DFT results

[DFT (LDA)] PtNiSi (F-43m), (110) surface, 5.8 Å film (remark: doubtful: it includes the strain energy of another functional's geometry): surface formation energy = 2.00 J/m2
[PBE+D3(BJ)] BiSbTe3 (P2/m, monoclinic), two-dimensional crystal, 1 layer: CBM depth below vacuum = 4.26 eV
[DFT-PBE] BiIn3O6 (bismuth indium oxide) (R3, rhombohedral), neutral missing indium atom (site 3 of 3), 30-atom cell, from the pure elements (remark: doubtful: it includes the strain energy of another functional's geometry): E_f = 4.85 eV
[SCAN] LiMgAs (lithium magnesium arsenide) (F-43m, cubic), neutral lithium on the magnesium site, 48-atom cell, from the pure elements (remark: doubtful: it includes the strain energy of another functional's geometry): E_f = 0.95 eV
[PBE+D3(BJ)] WMo2ReS8 (tungsten molybdenum rhenium sulfide) (Pm, monoclinic) (remark: doubtful): density of states within about 0.4 eV of the Fermi energy = 0.334 states/eV per atom
[DFT-PBE] Sc5AlN6 (P31m): crystal density = 3.565 g/cm³, mean nearest-neighbour distance = 2.062 Å, a-axis length = 6.326 Å, cell parameter along the c axis = 4.512 Å, average nearest-neighbor distance around Al (CN = 4) = 1.988 Å, average nearest-neighbor distance around Sc (CN = 4) = 2.159 Å
[PW91] TeSe5 (P1, triclinic) (remark: doubtful: it includes the strain energy of another functional's geometry): mixing energy relative to Te and Se in the P3121 structure = 5.114 meV/atom
[PW91] InGaBP3 (11-20) surface (P3m1, trigonal), 3.7 Å film: CBM depth below vacuum = 3.70 eV
[DFT-PBE] white tin (Sn), (001) facet, 12.9 Å film: E_vac − E_F = 4.18 eV [experiment: Sn (β (white), I41/amd): work function 4.42 eV (photoelectric)]
[DFT-PBEsol] scheelite ZrGeO4 (001) surface, 7.9 Å film: mean nearest-neighbour distance = 1.844 Å, slab thickness d between the centres of the outermost atoms = 7.051 Å, shortest nearest-neighbor distance = 1.794 Å
[PET-OMAD-S (machine-learned potential)] AlSnN2Br (100) surface (I-4m2, tetragonal), 7.4 Å film: surface formation energy = 0.73 J/m2
[Stillinger-Weber (force field)] Zn5HgS6 (zinc mercury sulfide) (Pm, monoclinic): mean atomic volume = 20.7 Å³ per atom
[DFT-PBEsol] antifluorite Rh2As, neutral rhodium on the arsenic site, 24-atom cell: density of states within about 0.4 eV of the Fermi energy = 0.632 states/eV per atom
[MACE-MPA-0 (machine-learned potential)] CrB-type CaSi (Cmcm), (001) surface, 7.8 Å film: surface formation energy = 0.83 J/m2
[optB88-vdW] BN (Fmm2, orthorhombic), two-dimensional crystal, 2 layers: energy of cleavage = 0.55 J/m2
[DFT-PBEsol] delafossite CuInO2 (R-3m): mean atomic volume = 13.6 Å³ per atom [experiment: volume 13.60 Å³/atom (diffraction)]
[MACE-MPA-0 (machine-learned potential)] YAl3N4 (yttrium aluminum nitride) (Cmmm, orthorhombic): shear modulus (VRH average) = 137.1 GPa, Young's modulus (Voigt–Reuss–Hill average) = 340.3 GPa, Poisson's ratio from the Hill-averaged bulk and shear moduli = 0.241, polycrystalline P-wave velocity = 9.317 km/s, v_t (polycrystal) = 5.444 km/s, elastic-constant Debye temperature T_D = 830.7 K
[DFT (LDA)] FeCo2Ni intermetallic (P4/mmm, tetragonal): calculated band gap = 0.00 eV
[MS2] Li2PtOsO6 (lithium platinum osmium oxide) (R-3, rhombohedral), neutral missing platinum atom, 40-atom cell, from the pure elements (remark: doubtful: it includes the strain energy of another functional's geometry): E_f = 1.30 eV
[PBE+D3(BJ)] TaMo3S6Se2 (Pm), Cl substituting for S (site 2 of 6), 1 in 12: substitutional energy = -0.38 eV
[DFT-PBEsol] IrCu intermetallic (P-6m2, hexagonal), (11-20) facet, 4.0 Å film: calculated band gap = 0.00 eV
[MACE-MPA-0 (machine-learned potential)] HfTiN2 (Pmmn): shear modulus (VRH average) = 134.9 GPa, Young's modulus (Voigt–Reuss–Hill average) = 345.1 GPa, Poisson's ratio from the Hill-averaged bulk and shear moduli = 0.279, polycrystalline P-wave velocity = 6.687 km/s, v_t (polycrystal) = 3.703 km/s, elastic-constant Debye temperature T_D = 556.8 K
[DFT-PBE] Ti3Hf2C2N3 (I4/mmm), P substituting for C, 25% P: density of states within about 0.4 eV of the Fermi energy = 0.394 states/eV per atom
[DFT-PBE] Zr3Si2 (zirconium silicide), (100)-oriented film, about 11 Å thick, with C for the outermost Si: calculated band gap = 0.00 eV